Computed values

Compound  Space group  System  Method  Remark  Result  observed
CHf2LuN  P3m1  -  r²SCAN  -  density 12.19 g/cm³; cohesive energy 7.01 eV/atom; states at Fermi level 0.578 per eV per atom  -
valentinite (antimony trioxide)  -  -  r2SCAN+rVV10  -  magnetic moment 0.0 μB per atom  -
AgMgSn  F-43m  -  GGA-PBE  -  energy above competing phases 3 meV/atom  -
ZrCuB  Pmmm  -  r²SCAN  -  magnetic moment 0.0 μB per atom  -
CeInGaH  P3m1  -  r²SCAN  -  formation energy -0.5 eV per atom  -
CCl4F4Ti  P-1  -  r2SCAN+rVV10  -  formation energy -1.9 eV per atom  -
GaInTe2  R3m  -  DD-r2SCANH with spin-orbit coupling  -  computed band gap 1.0 eV  -
TaSF3  Immm  -  HSE  -  computed band gap 2.7 eV  -
CuLiNi2O4  P-1  -  r²SCAN  -  largest atomic moment 1.51 μB; magnetisation 0.00 T; size of the spin polarisation at Fermi level 0.0 %  -
rhombohedral antimony triiodide  -  -  rev-vdW-DF2  -  density 5.07 g/cm³; energy above competing phases -125 meV/atom  density = 4.85 g/cm³ (299 K)
Cl9Cs3Fe2  R3m  -  r2SCAN+rVV10  -  largest atomic moment 3.91 μB; magnetisation 0.00 T; lead of parallel spins over the best other order -5 meV per magnetic atom  Cl9Cs3Fe2 (hexagonal, P63/mmc): ordered moment = 4.23 μB (for Fe, 1.6 K, powder neutron diffraction)
cubic perovskite TlMnCl3  Pm-3m  element: Mn  PBEsol+U+V (U and V by linear response)  -  largest moment of an atom by PBEsol+U+V 4.45 μB  -
Ac3AgS7Sn  P63  -  HSE  -  computed band gap 3.3 eV  -
F2O7V8  P-3m1  -  r2SCAN+U+rVV10  -  volume 10 Å³ per atom  -
NaRhTl2  Cmcm  -  r²SCAN  -  volume 23 Å³ per atom  -
Heusler Co2SiTi  -  -  r²SCAN  -  magnetic moment 0.5 μB per atom  saturation moment per atom = 0.49 μB (L2_1 Heusler, 5 K, SQUID magnetometry)
As2CaMg2  P-3m1  -  r²SCAN  -  magnetic moment 0.0 μB per atom  -
Br6RaTh  C2/c  -  r2SCAN+rVV10  -  volume 37 Å³ per atom  -
Bi3Cl4EuO4  Pmm2  -  r2SCAN+rVV10  the magnetic order is undecided  magnetic moment 0.5 μB per atom  -
F22Sm2Sr2Zr3  C2/m  -  PBE0  4f levels left out  computed band gap 9.1 eV  -
Li3O5V2  P-1  -  r²SCAN  -  largest atomic moment 1.10 μB; magnetisation 0.00 T; lead of parallel spins over the best other order -3 meV per magnetic atom  -
Ce2IrOs3  P63/mmc  -  GGA-PBE  -  magnetic moment 0.0 μB per atom  -
C2Mn3N4O  R-3m  -  r²SCAN  -  density 3.91 g/cm³; energy above competing phases 25 meV/atom; cohesive energy 5.31 eV/atom  -
sodium hafnate  Immm  -  PBEsol, harmonic  -  lowest optical phonon at Γ (negative if imaginary) by PBEsol 70 cm⁻¹; highest phonon at Γ without the LO shift by PBEsol 568 cm⁻¹; lowest phonon among the waves that double the cell (negative if imaginary) by PBEsol 23 cm⁻¹; most imaginary phonon (negative, or 0 if there is none) by PBEsol 0 cm⁻¹; top of the phonon spectrum by PBEsol 648 cm⁻¹; mean phonon frequency by PBEsol 308 cm⁻¹  -